MgIn2HfO6 (R3); SevenNet-l3i5 (machine-learned potential); volume: 12.5 Å³ per atom
HfTiVInC (Pmmm, orthorhombic); r2SCAN+SOC; volume: 15.6 Å³ per atom
AlGaSb2 (P-4m2); r2SCAN+rVV10; volume: 28.8 Å³ per atom
HfZrN2O (I4mm); r2SCAN meta-GGA; volume: 17.5 Å³ per atom
Ni3AgN (nickel silver nitride) (Pm-3m, cubic), biaxial ε∥ = +1.5%, (001) plane; DFT-LDA; volume: 10.6 Å³ per atom
CrGa intermetallic (P2_13, cubic); r2SCAN meta-GGA (remark: not the ground state; doubtful); volume: 13.2 Å³ per atom; vs experiment: CrGa (R-3m): volume 13.78 Å³/atom (diffraction)
Ba2SiSe5 (Cm, monoclinic); optB88-vdW; volume: 31.5 Å³ per atom
Ba2YO4 (barium yttrium oxide) (I4/mmm, tetragonal); AM05; volume: 18.2 Å³ per atom
Al3PAs2 (I-4m2, tetragonal), biaxial ε∥ = -0.8%, (110) plane; HSE06 hybrid DFT; volume: 21.8 Å³ per atom
W2SnS3Se3 (Cm, monoclinic); rVV10; volume: 22.0 Å³ per atom
In4AlGaP2Sb4 (P1, triclinic); HSE06 hybrid DFT; volume: 29.6 Å³ per atom
Ir3Pt intermetallic (R-3m, rhombohedral); DFT-LDA; volume: 14.1 Å³ per atom
Co2NiAl3 intermetallic (C2/m, monoclinic), biaxial ε∥ = -3%, (001) plane; DFT (PBEsol); volume: 11.5 Å³ per atom
Pb2CdS2Se (P-3m1), at 1 GPa; PET-OMat-S (machine-learned potential); volume: 25.3 Å³ per atom
MgPtAgIn intermetallic (F-43m, cubic); DFT-LDA; volume: 16.7 Å³ per atom
dolomite-type SrMgC2O6, biaxial ε∥ = -2%, (0001) plane; DFT (PBEsol); volume: 11.3 Å³ per atom
ScZrSnC (scandium zirconium tin carbide) (P-6m2, hexagonal); DFT (PBEsol); volume: 17.6 Å³ per atom
CrVO4-type InPO4; OFR2 (remark: doubtful: it relaxed to a cell whose proportions differ from the given one's by over 8%); volume: 11.4 Å³ per atom; vs experiment: volume 11.75 Å³/atom (diffraction)
MgSnO3 (magnesium tin oxide) (P2_1/m, monoclinic); DFT (PBEsol); volume: 13.2 Å³ per atom
HfGe (Fm-3m); PET-OMAD-S (machine-learned potential); volume: 19.3 Å³ per atom
TlSrFCl2 (P2_1/m, monoclinic); rVV10; volume: 27.8 Å³ per atom
HfAu intermetallic (P4/nmm, tetragonal); MS2; volume: 18.7 Å³ per atom
BaPtP2 (barium platinum phosphide) (P2/m, monoclinic); MACE-MPA-0 (machine-learned potential); volume: 23.6 Å³ per atom
YAl2GaN4 (yttrium aluminum gallium nitride) (Pmm2, orthorhombic); r2SCAN meta-GGA; volume: 12.3 Å³ per atom
RbCsO (rubidium cesium oxide) (F-43m, cubic); SevenNet-0 (machine-learned potential); volume: 29.9 Å³ per atom
AlB3P2Sb2 (Cmm2, orthorhombic), at 3 GPa; DFT-LDA; volume: 16.0 Å³ per atom
Ga4P3As (P-43m); DFT (PBEsol); volume: 20.7 Å³ per atom
Ag2CdSnTe3Se (Cm); r2SCAN meta-GGA; volume: 32.4 Å³ per atom
Ba3CaTe4 (Cmmm); HSE06 hybrid DFT; volume: 40.9 Å³ per atom
La2Ir2Ni intermetallic (Immm, orthorhombic), biaxial ε∥ = +3%, (001) plane; r2SCAN+rVV10; volume: 21.4 Å³ per atom
Li2BaSe2 (lithium barium selenide) (I4/mmm, tetragonal); r2SCAN meta-GGA; volume: 23.0 Å³ per atom
TiIrGe (F-43m); r2SCAN meta-GGA; volume: 17.3 Å³ per atom